Computed values

- ScTaO4 (P21): DFT-LDA volume 10.5 Å³ per atom
- Ga2Al2SbAs3 (Fmm2): PET-OMat-S (machine-learned potential) volume 25.2 Å³ per atom
- KYHf2O6 (P4/mmm): GGA-PBEsol volume 13.2 Å³ per atom
- Tl2Ba (P63/mmc, hexagonal), (0001) biaxial strain, ε = +1%: MACE-MPA-0 (machine-learned potential) volume 35.7 Å³ per atom
- CrB-type NiB, uniaxially strained by +1.5% along [001]: r2SCAN+rVV10 volume 7.9 Å³ per atom [experiment: unstrained NiB (Cmcm): volume 8.02 Å³/atom (diffraction)]
- Ge5Sn (I-4m2, tetragonal): DFT-LDA volume 24.1 Å³ per atom
- Sn3HfS7Se (P3m1, trigonal), pressure: 4.5 GPa: PBE+D3(BJ) volume 20.5 Å³ per atom
- H2YGaO4 (Pm), -2% biaxial strain in the (001) plane: GGA-PBE volume 9.7 Å³ per atom
- CoBiS3 (P4mm, tetragonal), uniaxially strained by +2% along [001]: PET-OMat-S (machine-learned potential) (remark: doubtful: it relaxed to a cell whose proportions differ from the given one's by over 8%) volume 20.5 Å³ per atom
- Ge3Si2C3 (Pm, monoclinic), (100) biaxial strain, ε = +1.6%: MACE-MPA-0 (machine-learned potential) volume 14.1 Å³ per atom
- V2Li3SbO6 (C2/m, monoclinic): PBE+U volume 10.3 Å³ per atom
- Nb2Cr2C3Si (P3m1, trigonal): DFT-LDA volume 10.6 Å³ per atom
- TaYO4 (P-4m2, tetragonal), pressure: 7.5 GPa: DFT-LDA volume 10.6 Å³ per atom [experiment: TaYO4 (P2/c) at ambient pressure: volume 12.21 Å³/atom (diffraction)]
- ordered Sn0.25Ge0.25Si0.5O2 (Imm2, orthorhombic), pressure: 15 GPa: GGA-PBEsol volume 8.9 Å³ per atom
- Heusler FeRu2Si: DFT-LDA volume 12.1 Å³ per atom
- Al3As2Sb (I-4m2, tetragonal): PET-MAD-S 1.6 (machine-learned potential) volume 25.0 Å³ per atom